Simulation summary

Q: What does r²SCAN give for Zr3TaC2N2 in R-3m?
A: The 4d-projected electron count per Zr site in the occupied bands is 2.5, the barycentre of the filled part of the Zr 4d band referenced to the Fermi energy is -4.27 eV, the 5d-projected electron count per Ta site in the occupied bands is 3.5, the barycentre of the filled part of the Ta 5d band referenced to the Fermi energy is -4.29 eV, the 2p-projected electron count per C site in the occupied bands is 3.3 and the barycentre of the filled part of the C 2p band referenced to the Fermi energy is -4.15 eV.

Q: What does r2SCAN+rVV10 give for C24H18CuN8O2 in P-1?
A: The splitting between the top valence band and the next same-spin band is 0.43 eV.

Task: estimate the r²SCAN result for Zr₂TiPd in P4/mmm.
Answer: worst-axis ρ0λ 19.6 ×10⁻¹⁶ Ω m²

Q: What does r²SCAN give for VAl in Pmma?
A: The plasma frequency ωp is 3.53 eV, the rms band velocity at the Fermi level is 3.36 ×10⁵ m/s, the ρ0 × λ is 14.6 ×10⁻¹⁶ Ω m², the smallest principal plasma frequency is 2.50 eV, the largest principal value of ωp is 4.55 eV and the electrical resistivity times electron mean free path (ρ·λ) for transport along the best axis is 8.88 ×10⁻¹⁶ Ω m².

Q: What does r2SCAN+rVV10 give for C₂H₂BNF₄ in P2₁?
A: The band gap pressure coefficient is -44.6 meV/GPa, the calculated volumetric deformation potential of the energy gap is 0.64 eV, the calculated dE_g^dir/d ln V is 0.50 eV and the bulk modulus (K) is 14.4 GPa.

Task: estimate the r2SCAN+rVV10 result for Cu₂Sb₂Se₅ in C2/m.
Answer: modulus of elasticity in shear 11.4 GPa, E-modulus 30.8 GPa, Poisson's ratio σ 0.35, density ρ 5.75 g cm⁻³, bulk modulus (K) 27.7 GPa and elastic anisotropy index Aᵁ 2.7

Q: What does r²SCAN give for C₁₃H₁₉ClGeN₂ in P-1?
A: The electronic band gap at the r2SCAN level without SOC is 2.29 eV.

Task: estimate the r2SCAN+rVV10 result for iridium trifluoride in C2/m.
Answer: SOC-corrected cohesive energy 3.85 eV/atom

Task: estimate the r2SCAN+rVV10 result for MgGa₂Te₂Se₂ in C2.
Answer: elastic stiffness C46 -0.1 GPa

Task: estimate the r²SCAN result for Mg₂Ni₃Ga in P6₃/mmc.
Answer: free-carrier plasma energy without interband screening 4.85 eV, smallest principal value of unscreened ħω_p 3.54 eV, lowest plasmon excitation energy 14.61 eV, localised surface plasmon Q factor (−ε1/ε2) for 633 nm light 0.63, solar absorptance of an opaque sample 35 % and visible light transmittance of a 10 nm film 33 %

Measurements on Ag3PO4 (P-43n) find a refractive index of 1.975 (powder, at 589 nm, grain immersion in index oils).
Q: What does r2SCAN shifted to the HSE06 gap give for silver phosphate in C2/c?
A: The RI (long-wavelength limit) is 2.01, the ε∞ is 4.06, the refractive index at 589 nm is 2.10, the long-wavelength birefringence is 0.035, the refractive-index anisotropy at 589 nm is 0.049 and the absorption threshold for vertical transitions at α = 1 μm⁻¹ is 2.76 eV.

Task: estimate the r²SCAN result for BaCa₂Zn in I4/mmm.
Answer: mean interband ε″ (800–2500 nm) 33

Task: estimate the r2SCAN+SOC result for TiSn4O10 in P-1.
Answer: VB spin splitting 0.00 meV, coefficient α of the SOC-induced valence-band spin splitting 0.00 eV Å, conduction-band spin splitting 0.00 meV and spin-splitting strength α in the conduction band 0.00 eV Å

Task: estimate the r2SCAN+rVV10 result for Ge₃Te₂Se in P3m1.
Answer: elastic stiffness C11 104 GPa, elastic stiffness C12 23.6 GPa, elastic stiffness C13 23.5 GPa, elastic stiffness C33 41.0 GPa, elastic stiffness C44 33.7 GPa and elastic stiffness C14 21.7 GPa

Q: What does r²SCAN give for PdPt₂Cu₆ in R-3m?
A: The L* is 82, the a* value is 1, the yellowness (b*) is -2 and the chroma C* is 2.

Q: What does r²SCAN give for Hf2PtP in P21/m?
A: The elastic stiffness C11 is 314 GPa, the elastic stiffness C12 is 145 GPa, the elastic stiffness C13 is 115 GPa, the elastic stiffness C22 is 261 GPa, the elastic stiffness C23 is 144 GPa and the elastic stiffness C33 is 248 GPa.